First-principles data

SevenNet-0 (machine-learned potential) gives AgF₆Ru (space group P3̄1c) (at 5 GPa) a volume of 13 Å³ per atom. Measurements on CO2 (Pa-3) at ambient pressure find a volume of 14.82 Å³/atom (150 K, diffraction). PBEsol+D3(BJ)-ATM predicts that CO2 (space group P42/mnm) (at 2 GPa) has a volume of 12 Å³ per atom. DFT (PBEsol) predicts that GaPd₂SbTi₂ (space group Fdd2) (remark: doubtful: it relaxed to a cell whose proportions differ from the given one's by over 8%) has a volume of 18 Å³ per atom. DFT (PBEsol) gives PS₂Sc₄Se (space group P2/m) (-2% biaxial strain in the (100) plane) a volume of 18 Å³ per atom. DFT (PBEsol) predicts that GeIr₂SiZr (space group I4mm) (-3% uniaxial strain along [001]) has a volume of 16 Å³ per atom. MEAM (force field) gives Co3Ni4 (space group I4/mmm) (+1.6% uniaxial strain along [001]) a volume of 11 Å³ per atom. r2SCAN meta-GGA predicts that Hg₂KPSe₄ (space group I222) has a volume of 28 Å³ per atom. DFT (PBEsol) gives Ag₃O₄Sb (space group C2/c) a volume of 15 Å³ per atom. OFR2 predicts that CMo₃N₃Nb (space group P3m1) has a volume of 10 Å³ per atom. SevenNet-l3i5 (machine-learned potential) gives CoPd (space group R3̄m) (at 9 GPa) a volume of 13 Å³ per atom. DFT-LDA gives FeCuGa2 (space group P4/mmm) (-2.4% uniaxial strain along [001]) (remark: doubtful: it relaxed to a cell whose proportions differ from the given one's by over 8%) a volume of 12 Å³ per atom. r2SCAN meta-GGA predicts that As₃B₂Ga (space group P6₃mc) has a volume of 17 Å³ per atom. r2SCAN meta-GGA predicts that Au₂MgSe₄Si (space group I4̄2m) has a volume of 25 Å³ per atom. r2SCAN meta-GGA gives Hg3Zn3Se4Te2 (space group P3m1) (-4.5% uniaxial strain along [0001]) a volume of 28 Å³ per atom. DFT (PBEsol) predicts that IrSnTe4 (space group C2/m) has a volume of 27 Å³ per atom. DFT (PBEsol) gives Co₂InNi₂U (space group P4̄m2) a volume of 14 Å³ per atom.